DFT results

[HSE06] Cu2SiS3 [Cmc21], -3% biaxial strain in the (001) plane, other dimensions held: calculated bandgap energy = 2.4 eV; vs measured: unstrained Cu2SiS3 (Cc): band gap 2.56 eV (powder)
[HSE06] AgBi₃O₆ [P2/m, #10]: calculated bandgap energy = 1.5 eV
[DD-PBE0+SOC] brownmillerite barium indium oxide, -1% biaxial strain in the (001) plane: calculated bandgap energy = 2.9 eV; vs measured: Ba2In2O5 (Ima2): optical gap 2.94 eV (at an unstated temperature, by diffuse reflectance spectroscopy, on a polycrystal)
[r2SCAN+D3(BJ)] NaAlS2 [I-42d]: calculated bandgap energy = 4.4 eV
[GW (G0W0@HSE06)] InAlP₂ [P4̄m2, #115], +1.5% biaxial strain in the (100) plane: calculated bandgap energy = 2.3 eV; vs measured: Al0.5In0.5P (alloy, F-43m): smallest direct gap 2.69 eV (film, 5 K)
[SCAN+rVV10] BaAuAgGe₂ [I4̄m2, #119]: calculated bandgap energy = 0.0 eV
[HSE12s] HfTa2N [P4/nmm]: calculated bandgap energy = 0.0 eV
[r2SCAN+D3(BJ)] cadmium germanium nitride [I4̄2d, #122]: calculated bandgap energy = 1.3 eV